DFT results

We ran LAK on vanadyl molybdate (VMoO$_5$) (No. 85) and found that its site-resolved spin magnetic moment of V is 0.66 μ_B. Measurements on VMoO5 (P4/n) find an ordered moment of 0.41 μB (for V, 2 K, neutron powder diffraction).
We ran OFR2 on A15 V3Ga (Pm-3n) and found that its site-resolved spin magnetic moment of V is 0.26 μ_B.
We ran B3LYP on Magnéli phase V5O9 (P-1) and found that its site-resolved spin magnetic moment of V is 1.53 μ_B.
We ran SCAN on Magnéli phase tetravanadium heptoxide and found that its site-resolved spin magnetic moment of V is 1.33 μ_B.
When V$_5$Ge$_3$ (No. 140) is calculated with r²SCANh, the site-resolved spin magnetic moment of V is 1.69 μ_B.
When D022 VNi3 (I4/mmm) is calculated with B3LYP, the site-resolved spin magnetic moment of V is 0.00 μ_B and the site-resolved spin magnetic moment of Ni is 0.00 μ_B.
We ran revTPSS on A15 V3Ge (Pm-3n) and found that its site-resolved spin magnetic moment of V is 0.00 μ_B.
When Ru2VSi (Fm-3m) is calculated with r²SCAN, the site-resolved spin magnetic moment of V is 0.94 μ_B.
When lacunar spinel V$_4$GaS$_8$ (No. 216) is calculated with r²SCAN, the site-resolved spin magnetic moment of V is 1.16 μ_B. Experimentally, V4GaS8 (R3m) has an ordered moment of 0.3 μB (for V, the larger of two sites' moments, at 1.5 K, by neutron diffraction, on a powder).
When C15 V$_2$Zr (No. 227) is calculated with rev-vdW-DF2, the site-resolved spin magnetic moment of V is 0.00 μ_B.
When tetragonal pentavanadium trisilicide is calculated with BLYP, the site-resolved spin magnetic moment of V is 0.00 μ_B.
We ran AM05 on hexavanadium tridecaoxide (V$_6$O$_{13}$) (No. 12) and found that its site-resolved spin magnetic moment of V is 0.57 μ_B and its site-resolved spin magnetic moment of O is 0.09 μ_B.